PBEsol predicts that NbMo3 (space group Fm-3m) has a volume per atom of 15.8 Å^3/atom.

r2SCAN+SOC gives ordered W0.5Mo0.5C (space group Pmm2) a volume per atom of 10.4 Å^3/atom.

PBEsol predicts that MgInAlSeS3 (space group P1) has a m_e* of 0.26 m_e.

PET-OMAD-S (machine-learned potential) gives TiNb2Pt (space group Ama2) a shear modulus (VRH average) of 80.18 GPa, a Hill-averaged Young's modulus of 209.6 GPa, a Hill-averaged Poisson ratio of 0.307, a longitudinal wave velocity of the polycrystalline aggregate of 5.149 km/s, a v_t (polycrystal) of 2.718 km/s and a θ_D from the mean sound velocity of 356.1 K.

HSE03+SOC predicts that ordered CsK0.5Rb0.5Se (space group P-4m2) has a theoretical band gap of 2.34 eV.

r2SCAN+rVV10 predicts that hexagonal iron germanide has a volume per atom of 14.6 Å^3/atom. As measured, FeGe (P213) has a volume of 12.89 Å³/atom (diffraction).

LDA predicts that cinnabar-type mercury selenide ((11-20) biaxial strain, ε_∥ = +3%, ε_⊥ = 0) (remark: without LO-TO splitting) has a highest optical phonon frequency at Γ of 210 cm⁻¹. As measured, unstrained HgSe (F-43m) has a highest zone-centre phonon of 133 cm⁻¹ (90 K, Raman scattering).

PET-OMat-S (machine-learned potential) predicts that LaOsSi3 (space group I4mm) has a volume per atom of 18.5 Å^3/atom.

r2SCAN predicts that HfNb3Ga2N2 (space group P3m1) has a mean density of states in a window of roughly ±0.2 eV centred on E_F of 0.495 states/eV per atom.

r2SCAN gives Sr2N2Cl (space group C2/c) a volume per atom of 19.9 Å^3/atom.

DD-PBE0+SOC predicts that HgP2 (space group Pna2_1) (ε_[001] = +1.5%, uniaxial) has a theoretical direct band gap of 1.739 eV.

PET-OMat-S (machine-learned potential) predicts that ordered ZrNb0.5Ta0.5N2 (space group Pmm2) has a volume per atom of 11.5 Å^3/atom.

r2SCAN+rVV10+SOC gives In2Ga4TeS3Se2 (space group Cm) a theoretical band gap of 1.49 eV.

r2SCAN-L predicts that Ca2MgS3 (space group Cc) (at the lattice parameters of Ca2MgSe3) has a theoretical direct band gap of 3.371 eV.

LDA predicts that YScIn2N4 (space group P4mm) has a m_e* of 0.29 m_e.

PBEsol gives VGa (space group Cmcm) a mean density of states in a window of roughly ±0.2 eV centred on E_F of 0.562 states/eV per atom and a mean Fermi velocity ⟨v_F⟩ of 3.009 10⁵ m/s.

HISS gives Ba3NP (space group P6_3/mmc) a theoretical band gap of 1.82 eV.

r2SCAN predicts that Hf4RhIn (space group P4/mmm) (+1.2% biaxial strain in the (001) plane) has a mean density of states in a window of roughly ±0.2 eV centred on E_F of 0.598 states/eV per atom, an elastic strain energy of 2.291 meV atom⁻¹ and an avg. in-plane stress (+ = tension) of 1.521 GPa.

PBEsol predicts that VGeP (space group I4mm) has a θ_D from the mean sound velocity of 598.5 K.

SG4 gives LaHfIr2 (space group P4/mmm) a mean density of states in a window of roughly ±0.2 eV centred on E_F of 0.801 states/eV per atom, a mean Fermi velocity ⟨v_F⟩ of 3.500 10⁵ m/s, a shear modulus (VRH average) of 47.98 GPa, a Hill-averaged Young's modulus of 130.6 GPa, a single-crystal elastic constant C11 of 197.2 GPa and a single-crystal elastic constant C12 of 118.3 GPa.

r2SCAN+rVV10 predicts that MgHgBeS3 (space group Imm2) (-1.5% (001) biaxial strain) has a volume per atom of 20.2 Å^3/atom.

LAK predicts that PtNiSi (space group F-43m) has a volume per atom of 14.3 Å^3/atom.

SCAN predicts that RhPtIrAl3 (space group P4mm) has a theoretical band gap of 0.00 eV.

LDA predicts that ZrNbMo2Ge2 (space group P4mm) has a volume per atom of 16.2 Å^3/atom.